- Mo₃WSeSTe₆ (Pm, #6): rev-vdW-DF2 (remark: doubtful) hole mass (harmonic mean over directions) 1.739 m_e
- α-Si₃N₄ (P31c, #159), S incorporated on the N sublattice (site 3 of 4), 1 out of 16: r2SCAN meta-GGA calculated widest gap near the Fermi level 2.449 eV, calculated gap between filled and empty levels 1.105 eV [experiment: undoped Si3N4 (P31c): optical gap = 5.6 eV (powder, diffuse reflectance edge)]
- Cu3Ni (Pm-3m), (111) surface, 4.1 Å film: AM05 work function 4.89 eV
- hexagonal TiB₂, neutral vacancy on the B sublattice, 24-atom simulation cell: RPBE density of states within about 0.4 eV of the Fermi level 0.269 states/eV per atom